Computed values

[GGA-PBE] CoAu₂Cu₃ (No. 10), +1% biaxial strain in the (001) plane: a-axis length = 4.658 Å, unit cell dimension b = 2.753 Å, unit-cell parameter c = 6.693 Å, crystal density = 12.63 g cm⁻³, mean nearest-neighbour (NN) spacing = 2.616 Å, shortest Cu–neighbor distance in the first coordination shell = 2.577 Å
[GGA-PBEsol] Chevrel-phase LiMo6Se8 (R-3), -1.5% biaxial strain in the (0001) plane: a-axis length = 9.365 Å, unit-cell parameter c = 11.43 Å, crystal density = 6.970 g cm⁻³, mean nearest-neighbour (NN) spacing = 2.525 Å, shortest Se–neighbor distance in the first coordination shell = 2.519 Å, maximum first-shell Se–neighbour separation r_max = 2.621 Å
[GGA-PBEsol] FeNiBP (Pm), at 6 GPa: a-axis length = 4.071 Å, unit cell dimension b = 3.204 Å, unit-cell parameter c = 5.661 Å, crystal density = 7.038 g cm⁻³, mean nearest-neighbour (NN) spacing = 2.039 Å
[rev-vdW-DF2] CdCl2-type CoCl₂, -2.25% biaxial strain in the (0001) plane: a-axis length = 3.399 Å, unit-cell parameter c = 17.38 Å, crystal density = 3.719 g cm⁻³, mean nearest-neighbour (NN) spacing = 2.397 Å, shortest Cl–neighbor distance in the first coordination shell = 2.397 Å, maximum first-shell Cl–neighbour separation r_max = 2.397 Å [expt.: unstrained CoCl2 (CdCl2 type, R-3m): a = 3.553, c = 17.41 Å (298 K); unstrained CoCl2 (R-3m): density = 3.367 g/cm³ (298 K)]
[GGA-PBEsol] MnRuAs (P-62m), at 6 GPa: a-axis length = 6.385 Å, unit-cell parameter c = 3.525 Å, crystal density = 9.244 g cm⁻³, mean nearest-neighbour (NN) spacing = 2.467 Å, shortest Ru–neighbor distance in the first coordination shell = 2.405 Å, maximum first-shell Ru–neighbour separation r_max = 2.412 Å [expt.: MnRuAs (P-62m) at ambient pressure: a = 6.518, c = 3.619 Å]
[GGA-PBEsol] IrCo₂Cu₂Al₁₀ (No. 99), +2% biaxial strain in the (001) plane: a-axis length = 4.257 Å, unit-cell parameter c = 13.26 Å, crystal density = 4.887 g cm⁻³, mean nearest-neighbour (NN) spacing = 2.490 Å, shortest Cu–neighbor distance in the first coordination shell = 2.507 Å, maximum first-shell Cu–neighbour separation r_max = 2.709 Å
[GGA-PBE] MgZnSSe (No. 25): a-axis length = 4.021 Å, unit cell dimension b = 4.056 Å, unit-cell parameter c = 5.729 Å, crystal density = 3.567 g cm⁻³, mean nearest-neighbour (NN) spacing = 2.436 Å, shortest Mg–neighbor distance in the first coordination shell = 2.466 Å
[GGA-PBEsol] CsNbWO6 (Imma): a-axis length = 7.318 Å, unit cell dimension b = 7.376 Å, unit-cell parameter c = 10.42 Å, crystal density = 5.973 g cm⁻³, mean nearest-neighbour (NN) spacing = 2.064 Å, shortest Cs–neighbor distance in the first coordination shell = 3.210 Å
[GGA-PBEsol] Ti₂Fe₄SnC (No. 123): a-axis length = 3.975 Å, unit-cell parameter c = 5.796 Å, crystal density = 8.157 g cm⁻³, mean nearest-neighbour (NN) spacing = 2.418 Å
[PBE+D3(BJ)] InGa₃Se₂S₂ (No. 156), +1% uniaxial strain along [11-20]: a-axis length = 3.749 Å, unit-cell parameter c = 15.91 Å, crystal density = 4.653 g cm⁻³, mean nearest-neighbour (NN) spacing = 2.464 Å, shortest In–neighbor distance in the first coordination shell = 2.598 Å, maximum first-shell In–neighbour separation r_max = 2.614 Å
[GGA-PBEsol] Ga₅AlP₃As₃ (No. 25), -2% uniaxial strain along [001]: a-axis length = 3.953 Å, unit cell dimension b = 3.954 Å, unit-cell parameter c = 16.30 Å, crystal density = 4.519 g cm⁻³, mean nearest-neighbour (NN) spacing = 2.393 Å, shortest Ga–neighbor distance in the first coordination shell = 2.367 Å
[GGA-PBEsol] WTi₃O₈ (No. 21), -3% biaxial strain in the (010) plane: a-axis length = 5.277 Å, unit cell dimension b = 10.01 Å, unit-cell parameter c = 5.279 Å, crystal density = 5.426 g cm⁻³, mean nearest-neighbour (NN) spacing = 1.919 Å, shortest O–neighbor distance in the first coordination shell = 1.897 Å